Simulation summary

Formula, Symmetry, System, Method, Remark, Result, observed
Ga3AlP2As2, "Pmm2, no. 25", -, PBE, -, lattice parameter a 3.978 Å; b lattice parameter 3.979 Å; c-axis lattice parameter 11.23 Å; crystal density 4.185 g/cm³; mean nearest-neighbour distance 2.419 Å; d_min(Al–first shell) 2.399 Å, -
sylvanite (AuAgTe4), -, -, PBEsol, doubtful: it includes the strain energy of another functional's geometry, ΔH_f -0.04 eV atom⁻¹, -
ZnSiPSb, R3m, -, PBE, -, computed E_g 0.00 eV, -
TiMoN2, "P63/mmc, no. 194", -, PBEsol, -, lattice parameter a 2.834 Å; c-axis lattice parameter 11.09 Å; crystal density 7.403 g/cm³; mean nearest-neighbour distance 2.135 Å; d_min(Ti–first shell) 2.126 Å; longest Ti–neighbour distance in the first coordination sphere 2.126 Å, -
Ag2GaAlO4, "P-6m2, no. 187", -, PBE, -, average electron effective mass 0.41 m₀, -
Hf2Nb3N5, R-3m, -, PBEsol, -, ΔH_f -1.52 eV atom⁻¹, -
GaSe, -, "2D sheet, constrained to the GaTe lattice", PBE, -, electron affinity 4.65 eV, -
gamma-InSe, -, -, rev-vdW-DF2, -, ΔH_f -0.50 eV atom⁻¹, "formation enthalpy = -118 kJ/mol (powder, 298 K, standard enthalpy from Barin's thermochemical tables)"